Calculated properties

We ran RPBE on BaZn₂B₂ in I4/mmm, No. 139 (remark: doubtful: it includes the strain energy of another functional's geometry) and found that its formation energy per atom is 0.29 eV per atom. In experiments on Bi (R-3m), the volume is 35.38 Å³/atom (diffraction). We ran PET-MAD-S 1.6 (machine-learned potential) on rhombohedral Bi in R-3m and found that its mean atomic volume is 36.8 Å³ per atom. When Pd₆Si₂Ge in P3, No. 143 is calculated with revTPSS (remark: doubtful: it includes the strain energy of another functional's geometry), the formation energy per atom is -0.71 eV per atom. When Pb₆S₅Se in Amm2, No. 38 (at a pressure of 1 GPa) is calculated with PBEsol, the mean atomic volume is 24.9 Å³ per atom. We ran r2SCAN on Pb₂TiBiO₆ in Fm3̄m, No. 225 (at a pressure of 4 GPa) and found that its a-axis length is 8.198 Å, its density is 9.251 g cm⁻³ and its mean NN distance is 2.152 Å. When GaAlAsBi in Pmm2 (+2% uniaxial strain along [001]) is calculated with PBEsol0 (remark: doubtful: the k-mesh, or the interpolation on it, may be too coarse), the calculated direct band gap is 0.593 eV. We ran PBE on Cu2Al2SbPCl2 in C2 (-1.6% biaxial strain in the (100) plane) and found that its mean atomic volume is 25.6 Å³ per atom. In the lab, unstrained Mg (hcp, P63/mmc) shows a highest zone-centre phonon of 7.23 THz, or 241 cm⁻¹ (290 K, Γ3+ mode, from force-constant fit to measured phonon data). When hcp Mg in P63/mmc (+2% biaxial strain in the (0001) plane) is calculated with PET-OMAD-S (machine-learned potential) (remark: without LO-TO splitting), the highest Γ-point phonon frequency is 250 cm^-1. We ran LDA on GeBi2Se2Te2 in Imm2 and found that its mean atomic volume is 30.0 Å³ per atom. When NiCo₅Pd₂ in P3m1, No. 156 (ε_biax = +3% in the (0001) plane) is calculated with r2SCAN, the magnetization M is 1.30 Bohr magnetons per atom. When CuSn₃O₄ in P4mm, No. 99 is calculated with PBE (remark: doubtful: it includes the strain energy of another functional's geometry), the formation energy per atom is -0.95 eV per atom. We ran AM05 on hexagonal Ta₂N in P3̄1m, No. 162 ([0001] axis strained uniaxially by +2.4%) and found that its DOS near E_F (about ±0.2 eV) is 0.369 states/eV per atom. We ran PBE on Cu2CdSnO4 in C2/m (+1.5% biaxial strain in the (001) plane, other dimensions held) and found that its mean NN distance is 1.967 Å, its smallest first-neighbour distance of copper is 1.889 Å and its maximum first-shell bond length around copper is 1.898 Å. When ordered Ca₀.₅Sr₀.₅SnO₃ in P4/mmm, No. 123 (at a pressure of 12 GPa) is calculated with RPBE (remark: doubtful), the directionally averaged hole effective mass (harmonic mean) is 1.008 m_0. When ordered InTe₀.₂₅Se₀.₅S₀.₂₅ in P3m1, No. 156 ([11̄00] axis strained uniaxially by -2.4%) is calculated with PBE+D3(BJ), the a-axis length is 4.007 Å, the c is 16.74 Å, the density is 5.459 g cm⁻³, the mean NN distance is 2.667 Å, the smallest first-neighbour distance of sulfur is 2.567 Å and the maximum first-shell bond length around sulfur is 2.585 Å. We ran optB88-vdW on Ru₆PbGe in P6̄m2, No. 187 (remark: doubtful: it includes the strain energy of another functional's geometry) and found that its formation energy per atom is 0.47 eV per atom. We ran LDA on Y₃Sc₂Al₂N₇ in R3m, No. 160 (remark: doubtful: the gap is so narrow that the bands may be crossed or inverted) and found that its calculated VBM–CBM gap is 0.10 eV. When PaIr3 in Pm-3m (+2.4% biaxial strain in the (001) plane) is calculated with optB86b-vdW, the DOS near E_F (about ±0.2 eV) is 0.523 states/eV per atom, the Fermi-surface average of v_F is 5.781 10⁵ m/s, the total energy per atom referenced to zero strain is 24.68 meV per atom and the average in-plane stress (σ_xx + σ_yy)/2 (tensile > 0) is 9.435 GPa. When Mo2Se3Te in P3m1 (-0.75% biaxial strain in the (0001) plane) is calculated with LDA (VWN), the conduction-band effective mass is 0.49 m_0. We ran PBEsol on Ti2MnIr in P4/mmm (on the lattice of Ti2MnCo) and found that its DOS near E_F (about ±0.2 eV) is 0.211 states/eV per atom and its Fermi-surface average of v_F is 4.192 10⁵ m/s. When cubic perovskite BaMoO₃ in Pm3̄m, No. 221 is calculated with WC, the mean atomic volume is 13.1 Å³ per atom. As measured, SnS2 (CdI2 type, berndtite, P-3m1) has a band gap of 2.2 eV. We ran revTPSS on SnS₂ in Fd3̄m, No. 227 and found that its calculated VBM–CBM gap is 1.29 eV. When TaNbO5 in Pm (+2% biaxial strain in the (010) plane) is calculated with PBE, the maximum first-shell bond length around niobium is 2.367 Å and the ε_zz (z normal to the (010) plane) is -0.745 %. Experiment gives In (I4/mmm) a band gap of 0 eV (a metal, no gap). We ran LDA (VWN) on In in C2/m, No. 12 and found that its calculated VBM–CBM gap is 0.00 eV.